Simulation summary

## wurtzite BeO in P63mc
GLLB-SC results
theoretical E_g^dir: 11.31 eV
observed: band gap 10.6 eV (wurtzite)

## TiO2(B) in C2/m, under uniaxial strain of +1% in the [001] direction
r2SCAN results
maximum first-shell bond length around oxygen: 2.150 Å
avg. transverse strain ε_T: -0.313 %

## barium lanthanum palladium arsenide (BaLaPd2As2) in P-3m1
LDA results
N(E) within ~0.2 eV of E_F: 0.296 states/eV per atom

## Hg2Zn4S5Se in R3m
r2SCAN+rVV10 results
volume: 22 Å^3/atom

## hcp Ru in P63/mmc, under uniaxial strain of +1% in the [1-100] direction
r2SCAN results
avg. transverse strain ε_T: -0.226 %

## hafnium tantalum vanadium silicide (HfTaVSi6) in P2
BEEF-vdW results
formation enthalpy: -0.4 eV/atom

## CsSrH2F in P4/mmm, lattice fixed to that of CsCaH2F
r2SCAN+D3(BJ)-ATM results
lowest optical-branch frequency at the BZ center (negative for an imaginary mode): -40.70 cm⁻¹
relative permittivity ε_r (electronic contribution, averaged over directions): 3.015
directionally averaged long-wavelength refractive index: 1.736
birefringence (n_e − n_o): 0.005

## Zr-Ag-Al compound ZrAgAl in I4mm
LDA results
formation enthalpy: -0.3 eV/atom

## SbN2SeS in C2/m
HSE12s results
theoretical band gap: 0.0 eV

## Cs2KRbO4Cl2 in Cm
HSE06 results
volume: 29 Å^3/atom

## calcium iridium hydride (Ca2IrH5) in I4mm
SOGGA results
hole effective mass m_h* harmonically averaged over directions: 0.976 m_e
Hill-averaged shear modulus G_H: 39.62 GPa
E_VRH: 96.06 GPa
elastic stiffness coefficient c11: 101.2 GPa
elastic stiffness coefficient c12: 36.39 GPa

## Fe2InGe in Fm-3m
r2SCAN results
remark: not the ground state; doubtful
formation enthalpy: 0.4 eV/atom

## Zn3Ga3Te2SeI3 in P31m, lattice fixed to that of Hg3Ga3Te2SeI3
HSE06+D3 results
average nearest-neighbor distance ⟨d_NN⟩: 2.556 Å
mean first-shell distance ⟨R⟩ for the Zn site: 2.406 Å

## tin carbide (Sn2C) in I-4m2
HSE06 results
formation enthalpy: 0.8 eV/atom

## W-Cu-Zn compound W2Cu3Zn in P4/mmm
PET-OMat-S (machine-learned potential) results
remark: without LO-TO splitting
maximum zone-center phonon frequency (no LO-TO splitting): 228 cm⁻¹

## Mg-Ti-Al compound Mg5TiAl2 in C222
PBEsol+SOC results
total magnetic moment per atom: 0.1 μB/atom